Calculated properties

Calculations on t-tellurium with r2SCAN+D4 yield a mean atomic volume of 34.9 A^3/atom. Measurements on Te (P3121) find a volume of 33.77 Å³/atom (diffraction).
With r2SCANh, we obtain for BiLaOSe₂ (P4/nmm) a mean atomic volume of 25.2 A^3/atom.
With r2SCAN, we obtain for UPa₂Si (I4/mcm) a mean atomic volume of 21.0 A^3/atom.
With r2SCAN+rVV10, we obtain for Y₂BaS₄ (C2/m) a mean atomic volume of 25.9 A^3/atom.
With r2SCAN, we obtain for WTaNaS₄ (Pmma) a mean atomic volume of 19.4 A^3/atom.
Calculations on ZnHo₂BaO₅ (I4/mcm) with PBE yield a mean atomic volume of 13.7 A^3/atom. Measurements on ZnHo2BaO5 (Pnma) find a volume of 13.85 Å³/atom (diffraction).
With r2SCAN, we obtain for Rh₃Lu₅ (P6₃/mcm) a mean atomic volume of 21.5 A^3/atom.
With optB86b-vdW, we obtain for TlSnF7 (R3) a mean atomic volume of 14.1 A^3/atom.
With r2SCAN, we obtain for Ba2CoOsO6 (C2/m) a mean atomic volume of 13.5 A^3/atom.
Calculations on P₂H₆SSe (P2₁) with r2SCAN+D4 yield a mean atomic volume of 15.2 A^3/atom.
Calculations on β-sulfuric anhydride with r2SCAN+rVV10 yield a mean atomic volume of 13.4 A^3/atom. In the lab, SO3 (P21/c) shows a volume of 13.78 Å³/atom (diffraction).
Calculations on Y₂PI (P6₃/mmc) (spin polarization neglected) with r2SCAN yield a mean atomic volume of 26.6 A^3/atom.
Calculations on Al₂BiLaO₆ (Imm2) with HSE06 yield a mean atomic volume of 10.9 A^3/atom.
Calculations on yttrium orthoscandate (YScO₃) (R3̄) with r2SCAN yield a mean atomic volume of 13.0 A^3/atom.
Calculations on Pt₄KGe₂ (R3̄m) (spin polarization neglected) with r2SCAN yield a mean atomic volume of 20.1 A^3/atom.
With r2SCAN+D3, we obtain for LaOI (P4/nmm) a mean atomic volume of 26.4 A^3/atom. Experimentally, it has a volume of 26.12 Å³/atom (diffraction).